ordered Sc0.4In0.2Ga0.4N [R3m], at 1.5 GPa by DFT (r2SCAN) => volume 11 Å³/atom
zirconium molybdate [P-3m1], at 4.5 GPa by SCAN+rVV10 => volume 13 Å³/atom [lab value: ZrMo2O8 (C2/c) at ambient pressure: volume 13.00 Å³/atom (diffraction)]
LaPd2Al2 [P4/nmm], +0.5% biaxial strain in the (001) plane by hybrid DFT (HSE06) => volume 20 Å³/atom
Ru2CoNi4 [Imm2] by MACE-MPA-0 (machine-learned potential) => volume 12 Å³/atom
ordered Mg0.5Hg0.5Se [C2/m] by DFT (PBEsol) => volume 22 Å³/atom
C10H6O2 [P-1], at 0.5 GPa by SevenNet-l3i5+D3(BJ) (machine-learned potential) => volume 10 Å³/atom
C6H8N2O2 [P21/c], at 8 GPa by MACE-MPA-0+D3(BJ) (machine-learned potential) => volume 7 Å³/atom [lab value: C6H8N2O2 (P21/c) at ambient pressure: volume 8.64 Å³/atom (173 K, diffraction)]
Pt5Au [P4/mmm] by DFT (LDA) => volume 15 Å³/atom
TiAu4 [I4/m], -2% biaxial strain in the (001) plane by HSEsol => volume 16 Å³/atom
Mn2Pt3Al [P4mm] by DFT (PBEsol) => volume 14 Å³/atom
AlSnO3 [P-31m] by DFT (r2SCAN) => volume 14 Å³/atom
pyrite-type lead(IV) oxide [Pa-3], +3% uniaxial strain along [111] by DFT (r2SCAN) => volume 13 Å³/atom [lab value: unstrained PbO2 (P42/mnm): volume 13.88 Å³/atom (diffraction)]
FePt2Ni [P4/mmm] by r2SCAN-L => volume 14 Å³/atom
Sc4Sb3Se [Cmmm] by BEEF-vdW => volume 25 Å³/atom
copper(II) hexafluorozirconate [P-1] by SevenNet-l3i5 (machine-learned potential) => volume 16 Å³/atom
ordered Hg0.4Zn0.6Te [I-4m2], -1.5% biaxial strain in the (001) plane by Stillinger-Weber (force field) => volume 30 Å³/atom